Simulation summary

LuHS<sub>2</sub> (space group Cmc2<sub>1</sub>, no. 36) by hybrid DFT (HSE06) -> calculated least direct gap 3.58 eV
RbCeS<sub>2</sub> (rubidium cerium sulfide) (space group R-3m, no. 166) by DFT (r2SCAN) -> bulk modulus 40 GPa
L12 Mn3Ir (space group Pm-3m) by DFT (r2SCAN) -> largest atomic moment 3.74 μB, magnetisation 0.78 T, size of the spin polarisation at Fermi level 37 %, lead of parallel spins over the best other order -399 meV per magnetic atom; vs measured: ordered moment = 2.6 μB (L12 (AuCu3 type), for Mn)
Li2BaBeAs2 (space group I4/mmm), no spin by DFT (r2SCAN) -> calculated least direct gap 1.15 eV
intermetallic Mn<sub>7</sub>Cu<sub>2</sub>Bi<sub>8</sub> (space group P-3m1, no. 164) by r2SCAN+rVV10 -> volume 22.8 Å³/atom
MnNb<sub>3</sub>O<sub>6</sub> (manganese niobium oxide) (space group Immm, no. 71) by r2SCAN+U -> volume 11.8 Å³/atom; vs measured: volume = 11.77 Å³/atom (298 K, diffraction)
Li<sub>2</sub>MgHgSb<sub>2</sub> (lithium magnesium mercury antimonide) (space group P-4m2, no. 115) by r2SCAN+rVV10 -> net magnetic moment 0.00 μB/atom
intermetallic TaNiBe (space group Imma, no. 74) by DFT (r2SCAN) -> density 11.49 g/cm³, energy above competing phases 90 meV/atom, cohesive energy 5.75 eV/atom, states at Fermi level 0.75 per eV per atom